First-principles data

Formula, Symmetry, Method, Bulk modulus [GPa], experiment
Y6In3O2, I4/mmm, r²SCAN, 70, -
rhombohedral Al3RhS6, R3, r²SCAN, 114, -
rhombohedral Ni5SiO7, R3m, r2SCAN+U, 202, -
orthorhombic Sc3TaO7, Cmcm, r²SCAN, 187, -
Ca7PbSe6S2, P4/mmm, r2SCAN+rVV10, 56, -
tetragonal BaAc9Ge2S8, P4/nmm, r²SCAN, 66, -
orthorhombic BiSbTe, Pnma, r2SCAN+rVV10, 28, -
monoclinic Sc2Zr3MoN6, C2/m, PBEsol, 262, -
orthorhombic Ru2Si3, -, r²SCAN, 217, -
tetragonal Ca5Ga2HI, I4/mcm, PBEsol, 30, -
cubic Mn3SnC, Pm-3m, r²SCAN, 95, -
monoclinic Mg3ZnIn8S16, P2/m, r²SCAN, 76, -
Heusler Fe2TiSn, Fm-3m, r2SCAN+rVV10, 136, -
tetragonal CrTi2N3, P4/nmm, r²SCAN, 284, -
orthorhombic Y2Ge3, Immm, r²SCAN, 80, -
orthorhombic SrMnO3, Pnma, r²SCAN, 85, "SrMnO3 (6-layer polytype, P63/mmc): bulk modulus = 143.7 GPa (powder, synchrotron XRD in diamond anvil cell)"
matlockite-type SrIF, -, r2SCAN+rVV10, 25, -
tetragonal Ti4O4N, I4/m, r²SCAN, 221, -
La3GeN, Cmcm, r2SCAN+rVV10, 63, -
orthorhombic RbPbCl3, Pnma, PBEsol, 22, -
harmunite (CaFe2O4), -, r2SCAN+U, 179, "bulk modulus = 159 GPa (single crystal, single-crystal X-ray diffraction under pressure)"
rhombohedral Lu3As5O12, R3, r²SCAN, 74, -
Cs4Ga4TeSe7, P1, r²SCAN, 13, -
rhombohedral La2AlRhO6, R-3, r²SCAN, 197, -